Simulation summary

rigid-ion Morse (force field) run on MgZnO2 (R-3m), -0.5% uniaxial strain along [11-20] finished: strain energy per atom = 0.199 meV per atom, uniaxial tensile stress (negative in compression) = -1.392 GPa
PBE+D3(BJ) run on ReMoS₄ (P6̄m2, No. 187), at 1 gigapascals finished: electronic density of states near the Fermi level (within about 0.2 eV) = 0.535 states/eV per atom
PET-OMat-S (machine-learned potential) run on Rb₃NaH₄ (Pmmm, No. 47) finished: B0 = 13 GPa
r2SCAN meta-GGA run on Ni₂Co₃Si₁₀ (Immm, No. 71), +1% equibiaxial strain in (001) finished: volume per atom = 12.8 Å³/atom
DFT-LDA run on SnGeSe₂, two-dimensional crystal, uniaxially strained by +2% along a shortest lattice vector, transverse dimensions unchanged (remark: without LO-TO splitting) finished: highest Γ-point phonon frequency = 228 1/cm
DFT (PBE) run on HfNiO₃ (R3c, No. 161) finished: largest atomic spin magnetic moment = 1.482 μ_B
PBE+U run on BaNdFe2O5 (Pmma) finished: volume per atom = 14.0 Å³/atom [observed: BaNdFe2O5 (P4/mmm): volume = 13.31 Å³/atom (diffraction)]
DFT-LDA run on TiCrP (P-62m) (remark: doubtful: it includes the strain energy of another functional's geometry) finished: E_f = -1.07 eV/atom